Computed values

crystal  symmetry  system  functional  remark  result  lab value
zinc silicon nitride (ZnSiN2)  R3m  Ga incorporated on the Si sublattice (GaSi), biaxially strained by -1.6% in the ordered crystal's own (0001) plane, 1 out of 7  DFT (PBEsol)  -  calculated widest gap in the density of states around EF 0.881 eV; calculated highest occupied to lowest unoccupied eigenvalue gap 0.000 eV  -
BST 50/50 (BaSrTi2O6)  R3m  -  DFT (PBEsol)  -  calculated widest gap in the density of states around EF 2.133 eV; calculated highest occupied to lowest unoccupied eigenvalue gap 2.133 eV  Ba0.5Sr0.5TiO3 (alloy, Pm-3m): optical gap = 3.96 eV (film)
B1 scandium(III) nitride  -  neutral Sc vacancy defect (VSc), supercell size: 32 atoms  RPBE  -  calculated widest gap in the density of states around EF 0.425 eV; calculated highest occupied to lowest unoccupied eigenvalue gap 0.000 eV  undoped ScN (Fm-3m): band gap = 0.9 eV
silver chromium disulfide (AgCrS2)  R3m  -  DFT (LDA)  -  calculated widest gap in the density of states around EF 0.572 eV; calculated highest occupied to lowest unoccupied eigenvalue gap 0.572 eV  -
Sn3GeS4Se4  P-3m1  neutral interstitial Kr atom (Kr_{i}), supercell size: 36 atoms  hybrid DFT (HSE06)  -  calculated widest gap in the density of states around EF 1.101 eV; calculated highest occupied to lowest unoccupied eigenvalue gap 1.101 eV  -
W2MoS3Se3  -  sheet  DFT (PBEsol)  -  calculated widest gap in the density of states around EF 1.743 eV; calculated highest occupied to lowest unoccupied eigenvalue gap 1.743 eV  -
Mg3SeTe2  Imm2  -  hybrid DFT (HSE06)  -  calculated widest gap in the density of states around EF 3.032 eV; calculated highest occupied to lowest unoccupied eigenvalue gap 3.032 eV  -
ordered Zr0.5Ti0.5O2  I-4m2  (001) biaxial strain, ε∥ = +1.6%  RPBE  -  calculated widest gap in the density of states around EF 2.065 eV; calculated highest occupied to lowest unoccupied eigenvalue gap 2.065 eV  unstrained Zr0.5Ti0.5O2 (alloy, Pbcn): band gap = 3.65 eV (diffuse reflectance at room temperature)
W3MoSe6Te2  Pmm2  P substituting for Se (site 3 of 3), 1 in 12  B3LYP  doubtful  calculated widest gap in the density of states around EF 0.806 eV; net spin magnetic moment per cell 0.000 μB; max. atomic spin moment ms 0.000 μB  -
rock-salt strontium monotelluride  Fm-3m  Zn incorporated on the Sr sublattice (ZnSr), 1 out of 16  DFT (LDA)  -  calculated widest gap in the density of states around EF 1.791 eV; calculated highest occupied to lowest unoccupied eigenvalue gap 1.791 eV  undoped SrTe (Fm-3m): smallest direct gap = 3.6 eV (optical spectroscopy)
mercury(II) sulfide (HgS)  P3_221  Bi incorporated on the S sublattice (BiS), 1 out of 12  PBE+D3  -  calculated widest gap in the density of states around EF 0.622 eV; calculated highest occupied to lowest unoccupied eigenvalue gap 0.234 eV  undoped HgS (red HgS, P3121): band gap = 2.1 eV
boron monoarsenide (BAs)  -  Al incorporated on the B sublattice (AlB) in a sheet, 1 out of 16  HSEsol  doubtful: the step to a band edge, which was taken from another method's bands, may not hold here  calculated widest gap in the density of states around EF 1.769 eV; calculated highest occupied to lowest unoccupied eigenvalue gap 1.769 eV  -
diamond (carbon)  -  B at a substitutional site (BC), 1 out of 54  BLYP  -  calculated widest gap in the density of states around EF 4.283 eV; calculated highest occupied to lowest unoccupied eigenvalue gap 0.000 eV  undoped C (diamond, Fd-3m): band gap = 5.47 eV (300 K)
YSc2N3  Pmmm  -  hybrid DFT (HSE06)  -  calculated widest gap in the density of states around EF 0.910 eV; calculated highest occupied to lowest unoccupied eigenvalue gap 0.910 eV  -
LiCuO  Cmme  neutral Li on the Cu site (LiCu), supercell size: 24 atoms  B3LYP  -  calculated widest gap in the density of states around EF 3.100 eV; calculated highest occupied to lowest unoccupied eigenvalue gap 3.100 eV  -
α-sodium aluminum dioxide  R-3m  neutral Al vacancy defect (VAl), (0001) biaxial strain ε = +1.2% (indexed on the ordered crystal's axes), 28 atoms per cell  HSE03  -  calculated widest gap in the density of states around EF 4.605 eV; calculated highest occupied to lowest unoccupied eigenvalue gap 0.475 eV; net spin magnetic moment per cell 3 μB; max. atomic spin moment ms 0.398 μB  -
wurtzite boron monophosphide  -  -  HSEsol  -  calculated widest gap in the density of states around EF 1.648 eV; calculated highest occupied to lowest unoccupied eigenvalue gap 1.648 eV  BP (adamantine, F-43m): band gap = 2.0 eV (300 K)
HfZr2S6  P-3m1  neutral S vacancy defect (VS) (next to 1 Hf, 3 S and 3 Zr), supercell size: 36 atoms  DFT (PBEsol)  -  calculated widest gap in the density of states around EF 0.297 eV; calculated highest occupied to lowest unoccupied eigenvalue gap 0.000 eV  -
CsBe2BO3F2  R32  N incorporated on the O sublattice (NO), 1 out of 12  HSE03  -  calculated widest gap in the density of states around EF 3.568 eV; calculated highest occupied to lowest unoccupied eigenvalue gap 3.390 eV; net spin magnetic moment per cell 1 μB; max. atomic spin moment ms 0.423 μB  undoped CsBe2BO3F2 (R32): optical gap = 8.23 eV (UV absorption edge)
In2Al2As3P  Fmm2  neutral P vacancy defect (VP), supercell size: 40 atoms  r2SCAN+D3(BJ)-ATM  -  calculated widest gap in the density of states around EF 1.204 eV; calculated highest occupied to lowest unoccupied eigenvalue gap 0.000 eV  -
BGSe (BaGa4Se7)  Pc  neutral Ga vacancy defect (VGa) (site 1 of 4), supercell size: 24 atoms  DFT (PBEsol)  -  calculated widest gap in the density of states around EF 1.147 eV; calculated highest occupied to lowest unoccupied eigenvalue gap 0.000 eV  undoped BaGa4Se7 (Pc): band gap = 2.73 eV
GeSb2Te4  R3m  neutral O interstitial, 28-atom cell  HSE06@PBE  -  calculated widest gap in the density of states around EF 0.290 eV; calculated highest occupied to lowest unoccupied eigenvalue gap 0.290 eV  -
SnGe2SiO8  C2/m  -  HSE06@PBE  -  calculated widest gap in the density of states around EF 3.718 eV; calculated highest occupied to lowest unoccupied eigenvalue gap 3.718 eV  -
B3P2As  I-4m2  -  r2SCAN0  -  calculated widest gap in the density of states around EF 2.616 eV; calculated highest occupied to lowest unoccupied eigenvalue gap 2.616 eV  -
ordered GaSe0.875S0.125  P3m1  As incorporated on the Se sublattice (AsSe) (site 4 of 7), doped with 4.76% arsenic  PBE+D3(BJ)  -  calculated widest gap in the density of states around EF 0.516 eV; calculated highest occupied to lowest unoccupied eigenvalue gap 0.000 eV  -
β-AlGaO3  -  Zn incorporated on the Al sublattice (ZnAl), doped with 16.7% zinc  PBE+D3(BJ)  -  calculated widest gap in the density of states around EF 2.845 eV; calculated highest occupied to lowest unoccupied eigenvalue gap 0.000 eV  AlGaO3 (alloy, R-3c): band gap = 6.45 eV (film, XPS energy-loss onset)
HfZr2TiO8  I-4  neutral Hf self-interstitial (Hf_{i}), supercell size: 24 atoms  HSEsol  -  calculated widest gap in the density of states around EF 3.094 eV; calculated highest occupied to lowest unoccupied eigenvalue gap 0.361 eV  -
GaAlB3N5  R3m  Sn substituting for Al, 1 in 4  hybrid DFT (HSE06)  -  calculated widest gap in the density of states around EF 2.442 eV; calculated highest occupied to lowest unoccupied eigenvalue gap 0.000 eV; max. atomic spin moment ms 0.142 μB  -
SrCaOsH6  F-43m  Ru incorporated on the Os sublattice (RuOs), 1 out of 4  HSE06@PBE  -  calculated widest gap in the density of states around EF 3.686 eV; calculated highest occupied to lowest unoccupied eigenvalue gap 3.686 eV  -
In2Ga3AlN6  P3m1  C incorporated on the N sublattice (CN) (site 2 of 6), 1 out of 18  r2SCAN+D4  -  calculated widest gap in the density of states around EF 0.885 eV; calculated highest occupied to lowest unoccupied eigenvalue gap 0.000 eV  -
Rb3KH2F2  I4/mmm  neutral Rb vacancy (next to 4 F and 2 H), 32-atom cell  HSEsol  -  calculated widest gap in the density of states around EF 4.314 eV; calculated highest occupied to lowest unoccupied eigenvalue gap 0.000 eV; max. atomic spin moment ms 0.175 μB  -
Al6P5As  P3m1  neutral Al vacancy defect (VAl) (site 3 of 6), supercell size: 48 atoms  DFT (PBEsol)  doubtful: the moment doesn't fit the electron count, so bands are partly filled on this k-mesh  calculated widest gap in the density of states around EF 0.533 eV; calculated highest occupied to lowest unoccupied eigenvalue gap 0.000 eV  -